Simulation summary

Crystal  Space group  Case  measured  Theory  Remark  Result
gold  Fm-3m  substitutional Ni, 1 out of 27  -  DFT (LDA)  -  electronic DOS in a window of about ±0.4 eV centered on the Fermi energy 0.342 states/eV per atom
ordered Sn0.5Si0.5C  I-42d  Ga-for-Sn substitution, 1 out of 8  -  DFT-PBE  -  substitution energy 0.39 eV
intermetallic MnFe2Ni3  P2/m  -  -  MEAM (force field)  -  average volume per atom 11.6 A^3/atom
WSSe  P-6m2  neutral W vacancy (next to 6 Se), 24-atom cell  -  PBE+D3(BJ)  -  average outward breathing displacement of the defect's nearest neighbours -0.084 Å; displacement d_max of the most displaced host atom 0.086 Å
(11-20)-oriented ordered Hf0.5Zr0.5N surface  P-6m2  9.5 Å thick film  -  DFT-PBE  -  workfunction 3.84 eV
ReRu  R-3m  neutral Re-on-Ru antisite, 32-atom cell, Re-rich  -  SevenNet-0 (machine-learned potential)  -  energy of formation -0.14 eV
ordered Hf0.5Zr0.5S2  C2/m  2D sheet, 1 monolayer  -  PBE+D3(BJ)  -  average nearest-neighbor distance 2.548 Å; vertical distance between the top and bottom atoms 2.917 Å; lattice parameter a 3.635 Å; cell length b 6.291 Å
hafnium nickel silicide (HfNi2Si2)  I4/mmm  (100)-oriented surface, 5.6 Å thick film  -  DFT-PBEsol  -  surface energy 2.49 J m⁻²
intermetallic FeCoNi  P3m1  -  FeCoNi (alloy, Fm-3m): shear modulus 65 GPa (isotropic average from single-crystal sound velocities); FeCoNi (fcc, Fm-3m): Young's modulus 162.3 GPa (tensile test)  DFT-PBEsol  -  electronic DOS in a window of about ±0.2 eV centered on the Fermi energy 1.242 states/eV per atom; mean Fermi velocity ⟨v_F⟩ 2.453 10⁵ m/s; degree of spin polarisation around E_F -61.96 %; VRH shear modulus G 64.75 GPa; isotropic Young's modulus in the Voigt–Reuss–Hill (VRH) scheme 175.8 GPa; elastic modulus C11 322.1 GPa
GaAlPAs  Pmm2  In substituting for Ga, 1 in 8  -  HSE06@PBE  -  calculated widest DOS gap near the Fermi level E_F 1.876 eV; calculated HOMO-LUMO energy gap ΔE_HL 1.876 eV
In6Te2Se3S  Cm  -  -  DFT (r2SCAN)  doubtful: it includes the strain energy of another functional's geometry  formation energy -0.55 eV atom⁻¹
(100)-oriented intermetallic NiFe surface  Pmmn  6.3 Å thick film  -  DFT (LDA)  -  surface energy 3.35 J m⁻²
(001)-oriented elemental silicon surface  C2/m  17.4 Å thick hydrogen-passivated film  -  DFT (r2SCAN)  -  VBM depth below vacuum 5.02 eV
InGa2Al2As2P3  Cm  -  -  GFN1-xTB (tight binding)  -  polycrystalline shear wave velocity 2.853 km/s; θ_D^el 334.7 K
(010)-oriented intermetallic TiW3 surface  Cmmm  9.0 Å thick film  -  DFT-PBE  doubtful: it includes the strain energy of another functional's geometry  surface energy 2.93 J m⁻²
(11-20)-oriented intermetallic PtCu2 surface  P-3m1  6.7 Å thick film  -  DFT-PBEsol  -  electronic DOS in a window of about ±0.2 eV centered on the Fermi energy 0.613 states/eV per atom
potassium magnesium hydride (K2MgH4)  I4/mmm  O-for-H substitution (2-fold site), 2.78% O-doped, under +3.6% (001) epitaxial strain  -  DFT-PBEsol  -  lattice parameter a 4.135 Å; lattice constant c 13.17 Å; average distance from the dopant site to its 2 nearest neighbors 1.953 Å; change in average atomic volume 0.000 %
ZnSiSe3  R3c  -  -  MACE-MPA-0 (machine-learned potential)  -  average volume per atom 21.3 A^3/atom
K4Sn5Si7P12  Pm  -  -  DFT-PBE  -  average bond length from Sn to its 3 closest atoms 2.598 Å; average bond length from Si to its 3 closest atoms 2.363 Å
(010)-oriented ordered Sc0.6In0.4N surface  Immm  9.1 Å thick film  -  DFT (r2SCAN)  -  calculated electronic band gap 1.67 eV
HfTiSi2O8  I-4m2  -  -  HSEsol  -  calculated electronic band gap 4.12 eV
intermetallic MgZrNi2In  Cmmm  -  -  DFT-PBE  -  electronic DOS in a window of about ±0.4 eV centered on the Fermi energy 0.601 states/eV per atom
(100)-oriented ordered CoGe0.5Si0.5 surface  P21  8.9 Å thick film  -  DFT-PBE  -  workfunction 4.50 eV
(110)-oriented zinc blende Si0.5Ge0.5 surface  F-43m  15.7 Å thick hydrogen-passivated film  -  PBE0@PBE  -  VBM depth below vacuum 5.08 eV
(10-11)-oriented intermetallic RhCo surface  R-3m  4.5 Å thick film  -  DFT-PBEsol  -  electronic DOS in a window of about ±0.2 eV centered on the Fermi energy 1.318 states/eV per atom; degree of spin polarisation around E_F -15.29 %; largest single-site spin moment (m_max) 1.863 μ_B
VMoSTe3  P3m1  neutral Te vacancy defect (site 1 of 3), simulation box of 24 atoms  -  r2SCAN+rVV10  -  electronic DOS in a window of about ±0.4 eV centered on the Fermi energy 0.350 states/eV per atom; degree of spin polarisation around E_F -2.96 %; net spin magnetization integrated over the cell 0.180 μ_B; largest single-site spin moment (m_max) 1.637 μ_B
CrB-type calcium monosilicide  Cmcm  -  -  MS2  -  electronic DOS in a window of about ±0.4 eV centered on the Fermi energy 0.346 states/eV per atom
B2NP  R3m  (11-20) surface, 5.8 Å film  -  PET-OMAD-S (machine-learned potential)  -  surface energy 0.37 J m⁻²
(001)-oriented lithium iron dioxide surface  I41/amd  4.1 Å thick film  -  DFT-PBEsol  -  electronic DOS in a window of about ±0.2 eV centered on the Fermi energy 0.370 states/eV per atom; degree of spin polarisation around E_F -33.32 %; largest single-site spin moment (m_max) 3.457 μ_B
lithium titanium oxide (LiTi2O4)  I41/amd  Fe-for-Li substitution, 1 out of 4  -  MS2  -  electronic DOS in a window of about ±0.4 eV centered on the Fermi energy 0.402 states/eV per atom; degree of spin polarisation around E_F 15.45 %; net spin magnetization integrated over the cell 6.541 μ_B; largest single-site spin moment (m_max) 3.152 μ_B
Si8C7Ge  Pm  N substituting for C (site 1 of 7), 14.3% N  -  DFT-PBE  -  electronic DOS in a window of about ±0.4 eV centered on the Fermi energy 0.169 states/eV per atom
lithium niobium sulfide (LiNbS3)  R3c  -  -  DFT-PBE  -  m_e* 0.64 m_e